Compound; Symmetry; System; Functional; Curie temperature from HSE06 energy mapping [K]; measured
tetragonal MnF3; I41/a, No. 88; transition: Curie; HSE06 fit to orders, Monte Carlo; 42; -
Cu3ZnFe8O16; P-4m2; transition: Curie; HSE06 fit to orders, Monte Carlo; 104; -
rhombohedral Mg2FeOsO6; R3, No. 146; transition: Curie; HSE06 fit to orders, Monte Carlo; 466; -
Cu2ZnO4; Fd-3m; transition: Curie; HSE06 fit to orders, Monte Carlo; 178; -
tetragonal La2W2O7; I41/a, No. 88; transition: Curie; HSE06 fit to orders, Monte Carlo; 151; -
monoclinic BiMnO3; C2/c, No. 15; transition: Curie; HSE06 fit to orders, Monte Carlo; 203; Curie temperature 100 K (roughly, by magnetometry, on a single crystal)
tetragonal Cr2UO6; P42/mnm, No. 136; couplings: orders-hse06, transition: Curie, tesla: 5; HSE06 fit to orders, Monte Carlo; 27; -
cubic NaFe5O8; P4332, No. 212; transition: Curie; HSE06 fit to orders, Monte Carlo; 731; -
rhombohedral AlVO3; R3c, No. 161; -; HSE06 fit to orders, Monte Carlo; 44; -
rhombohedral Cd3IrO6; R-3, No. 148; transition: Curie; HSE06 fit to orders, Monte Carlo; 95; -
cubic CaMnFe4O8; F-43m, No. 216; transition: Curie; HSE06 fit to orders, Monte Carlo; 256; -
rhombohedral Sr2CrOsO6; R-3, No. 148; transition: Curie; HSE06 fit to orders, Monte Carlo; 499; Curie temperature 725 K (roughly, by SQUID magnetometry, on a polycrystal)
CaZn3Fe8O16; C2; transition: Curie; HSE06 fit to orders, Monte Carlo; 245; -